rhombohedral InSnSb [R3m, No. 160], Tl on the In site (site 1 of 2), 1 in 8
functional: DFT (r2SCAN)
density of states within about 0.4 eV of the Fermi energy: 0.386 states/eV per atom

Pd5SnTe2 [I4/mmm], sheet, 2 layers
functional: HISS
remark: doubtful
work function φ: 4.79 eV

rhombohedral Ba4NiO6 [R-3c, No. 167], neutral interstitial Ni, 44-atom cell
functional: hybrid DFT (HSE06)
displacement d_max of the most displaced host atom: 1.389 Å

HfZrTaTe2Se4 [Cm]
functional: HSE06+D3(BJ)
volume per atom: 24.1 A^3/atom

Lu2SiO5 [P21/c], Se substituting for O (site 2 of 5), 1 in 20
functional: DFT (r2SCAN)
computed largest energy gap near the Fermi level: 4.448 eV
computed highest occupied to lowest unoccupied eigenvalue gap: 4.448 eV
experiment: undoped Lu2SiO5 (C2/c): optical gap 6.6 eV (8 K)

Ni3Ge [I4/mmm], (100) surface, 9.0 Å film
functional: rev-vdW-DF2
remark: doubtful: it includes the strain energy of another functional's geometry
specific surface energy: 2.06 J/m2

AgCuFe2O4 [P-6m2]
functional: r2SCANh
computed largest energy gap near the Fermi level: 1.390 eV
computed highest occupied to lowest unoccupied eigenvalue gap: 1.390 eV
max. atomic spin moment m_s: 4.188 μ_B

monoclinic Ti4Nb3N7 [C2/m, No. 12], neutral N vacancy defect (site 4 of 4), 42-atom cell
functional: hybrid DFT (HSE06)
density of states within about 0.4 eV of the Fermi energy: 0.287 states/eV per atom

orthorhombic Pd8AuIn2 [Immm, No. 71]
functional: r2SCAN+SOC
formation energy per atom: -0.31 eV atom⁻¹

monoclinic Lu3ScHfN4 [Cm, No. 8]
functional: DFT (r2SCAN)
formation energy per atom: -1.82 eV atom⁻¹

monoclinic Na3VBr6 [C2, No. 5], neutral Br vacancy defect (site 2 of 3), 30-atom cell
functional: DFT (r2SCAN)
displacement d_max of the most displaced host atom: 0.343 Å

cubic FeRhPdZn(110) surface [F-43m, No. 216], 8.4 Å film
functional: r2SCAN+rVV10
work function φ: 4.73 eV

scheelite-type BaWO4, Bi on the Ba site, 1 in 4
functional: DFT (PBEsol)
substitution energy: 6.75 eV

tetragonal Hf4Ni3P8 [P-4m2, No. 115], Zr on the Hf site (10-fold site), 12.5% Zr
functional: hybrid DFT (HSE06)
density of states within about 0.4 eV of the Fermi energy: 0.259 states/eV per atom

Hf5Ir3 [P63/mcm], Au substituting for Ir, 16.7% Au
functional: DFT (r2SCAN)
cell length a: 8.005 Å
lattice parameter c: 5.485 Å
average distance from the impurity site to the 11 nearest atoms: 2.958 Å
change in average atomic volume: 1.359 %

In2Po5 [C2/m], sheet, 2 layers
functional: r2SCAN+D3(BJ)
electron band mass: 0.20 m_0

tetragonal HfUN2 [P4/mmm, No. 123]
functional: MACE-MPA-0 (machine-learned potential)
G_Hill: 96.49 GPa
Hill Young's modulus E_H: 256.1 GPa
energy relative to the composition-weighted average of UN and HfN in their Fm-3m forms: 19.68 meV atom⁻¹
Hill-averaged Poisson ratio: 0.327
longitudinal wave velocity of the polycrystalline aggregate: 5.175 km s⁻¹
speed of sound (shear waves, polycrystal): 2.622 km s⁻¹

hexagonal InGaO3 [P63/mmc, No. 194], Al on the In site, 1 in 8
functional: r2SCAN+D3(BJ)
substitution energy: -2.81 eV

trigonal Zr5Sb3S [P-31m, No. 162], neutral Sb vacancy defect, 54-atom cell
functional: DFT (r2SCAN)
average outward displacement of the defect's nearest neighbors: -0.043 Å
displacement d_max of the most displaced host atom: 0.154 Å

monoclinic InAlTe3 [Cc, No. 9], Ge on the Al site, 1 in 6
functional: hybrid DFT (HSE06)
computed largest energy gap near the Fermi level: 0.642 eV
computed highest occupied to lowest unoccupied eigenvalue gap: 0.000 eV

tetragonal CsMnAs [P4/nmm, No. 129], Al on the Mn site, 1 in 8
functional: hybrid DFT (HSE06)
remark: doubtful: the cell's symmetry or starting geometry may have kept it from a lower structure
density of states within about 0.4 eV of the Fermi energy: 0.158 states/eV per atom
spin polarization around the Fermi energy: -8.62 %
net spin magnetization integrated over the cell: 4.099 μ_B

trigonal Mg6Pt2Ag(10-11) surface [P-3m1, No. 164], 7.2 Å film
functional: DFT (PBEsol)
density of states within about 0.2 eV of the Fermi energy: 0.423 states/eV per atom

orthorhombic Li2SOH2 [Pmn21, No. 31]
functional: SevenNet-l3i5 (machine-learned potential)
remark: doubtful: it relaxed to a cell whose proportions differ from the given one's by over 8%
volume per atom: 11.6 A^3/atom

orthorhombic ScIn2N3(010) surface [Immm, No. 71], 11.6 Å film
functional: DFT (LDA)
ionization potential: 4.50 eV

hexagonal V3InC2 [P63/mmc, No. 194], neutral In vacancy defect, 48-atom cell
functional: DFT (PBEsol)
density of states within about 0.4 eV of the Fermi energy: 0.636 states/eV per atom

Ti4BiN2S [P-6m2], (11-20) surface, 6.4 Å film
functional: DFT (PBEsol)
specific surface energy: 1.60 J/m2

VTaCSe2, Br on the Se site (next to 3 Ta) in a sheet, 25% Br
functional: DFT (LDA)
remark: doubtful
work function φ: 4.39 eV

cubic MgTiIrGa(110) surface [F-43m, No. 216], 15.3 Å film
functional: DFT (LDA)
remark: doubtful: it includes the strain energy of another functional's geometry
specific surface energy: 2.09 J/m2

monoclinic ordered In0.6Ga0.4P [C2, No. 5], As on the P site (site 1 of 3), 1 in 15
functional: DFT (r2SCAN)
substitution energy: 0.06 eV

hexagonal Ti5Ta(10-10) surface [P-62m, No. 189], 4.3 Å film
functional: EAM (force field)
specific surface energy: 1.48 J/m2

In6AlP5Sb2 [R3m], S substituting for P (site 2 of 5), 5% S
functional: DFT (r2SCAN)
remark: doubtful: the k-mesh, or the interpolation on it, may be too coarse
average distance from the impurity site to the 4 nearest atoms: 2.663 Å

LaGa6Al [P4/mmm], Hg substituting for Ga (next to 2 Al and 3 Ga), 1 in 24
functional: SOGGA
density of states within about 0.4 eV of the Fermi energy: 0.358 states/eV per atom